Calculated properties

| formula | space group | system | measured | functional | remark | result |
|---|---|---|---|---|---|---|
| Bi4SbAs3Se6Te6 | Pm | - | - | PBE+D3(BJ) | - | E<sub>f</sub> -0.21 eV per atom |
| MgGeO<sub>3</sub> ilmenite (11-20) surface | - | 9.9 Å film | bulk MgGeO3 (Pbca): optical gap = 5.68 eV (polycrystal, 295 K, diffuse reflectance) | PBE0@PBE | - | calculated E<sub>g</sub> 5.13 eV |
| ordered Hf<sub>0.75</sub>Zr<sub>0.25</sub>O<sub>2</sub> | Amm2 | neutral O vacancy defect (site 1 of 6), 24-atom cell | - | PBE | - | maximum atomic displacement in the host lattice 0.091 Å |
| Sn<sub>3</sub>PbSe<sub>4</sub> | Pm-3m | - | - | PET-OMat-S (machine-learned potential) | - | E<sub>f</sub> -0.47 eV per atom |
| ordered NbAs<sub>0.5</sub>P<sub>0.5</sub> (100) surface | Imm2 | 8.4 Å film | - | LDA | - | specific surface energy 2.86 J/m2 |
| K<sub>2</sub>TaNbO<sub>6</sub> | Pm | neutral O vacancy defect (site 5 of 5), 30-atom cell | undoped KTa0.5Nb0.5O3 (alloy): band gap = 3.6 eV | HSEsol | doubtful: the moment doesn't fit the electron count, so bands are partly filled on this k-mesh | calculated largest energy gap near the Fermi level 2.637 eV; calculated ε(lowest unoccupied) − ε(highest occupied) 0.000 eV; M<sub>tot</sub> per cell 0.755 μ_B; highest spin magnetic moment among all atomic sites 0.144 μ_B |
| Pt<sub>3</sub>Zn<sub>3</sub>Al<sub>2</sub> | Pm | neutral antisite Pt on the Al sublattice (13-fold site), 32-atom cell, from the pure elements | - | PET-MAD-S 1.6 (machine-learned potential) | - | E<sub>form</sub> 0.55 eV |
| ordered Sn<sub>0.1</sub>Si<sub>0.4</sub>Ge<sub>0.5</sub> | Cm | substitutional C impurity at the Ge site (site 5 of 5), 1 in 15 | - | HSEsol | - | calculated largest energy gap near the Fermi level 0.728 eV; calculated ε(lowest unoccupied) − ε(highest occupied) 0.728 eV |